MgP₄Si₂Zn (space group I4̄, tetragonal)
functional: DFT (r2SCAN)
optical dielectric constant calculated with r2SCAN: 8.62

CdCu₂SeSnTe₃ (space group Cm, monoclinic)
functional: DFT (r2SCAN)
optical dielectric constant calculated with r2SCAN: 15.33

InAl2Sb3 (space group Cc)
functional: DFT (r2SCAN)
optical dielectric constant calculated with r2SCAN: 11.30

zinc indium selenide ZnIn₂Se₄ (space group I4̄, tetragonal)
functional: DFT (r2SCAN)
optical dielectric constant calculated with r2SCAN: 6.87
expt.: ZnIn2Se4 (I-4): electronic permittivity 6.84 (film, nanostructure, transmittance and reflectance)

TlScO2 (space group Pmmn)
functional: DFT (r2SCAN)
optical dielectric constant calculated with r2SCAN: 9.35

scandium selenide ScSe₂ (space group C2/m, monoclinic)
functional: DFT (r2SCAN)
optical dielectric constant calculated with r2SCAN: 8.91

Cd₂OS (space group I4̄2d, tetragonal)
functional: DFT (r2SCAN)
optical dielectric constant calculated with r2SCAN: 6.06

Cs₂Ge₃O₉Ti (space group P6₃/m, hexagonal)
functional: DFT (r2SCAN)
optical dielectric constant calculated with r2SCAN: 3.48